DFT results

At the r²SCAN+U level, Cu2Ni3O8 [C2/m] shows an average volume per atom of 10 A^3/atom.
According to PBE0, PbF2 [P4/nmm] has an average volume per atom of 16 A^3/atom. In experiments on PbF2 (Fm-3m), the volume is 18.02 Å³/atom (diffraction).
At the DFT (r2SCAN) level, LaFeNi8Ga4 [I4/mcm] shows an average volume per atom of 13 A^3/atom.
According to r²SCAN+U, RbNiCrF6 [F-43m] has an average volume per atom of 14 A^3/atom.
At the DFT (PBE) level, La2Cu2O5 [Pbam] shows an average volume per atom of 13 A^3/atom. Experiment gives it a volume of 12.53 Å³/atom (diffraction).
According to r²SCAN+rVV10, LiErS2 [R-3m] has an average volume per atom of 20 A^3/atom.
At the DFT (r2SCAN) level, YPt2Cu3 [Imm2] shows an average volume per atom of 16 A^3/atom.
According to DFT (r2SCAN), KCuMnF6 [C2/c] has an average volume per atom of 15 A^3/atom.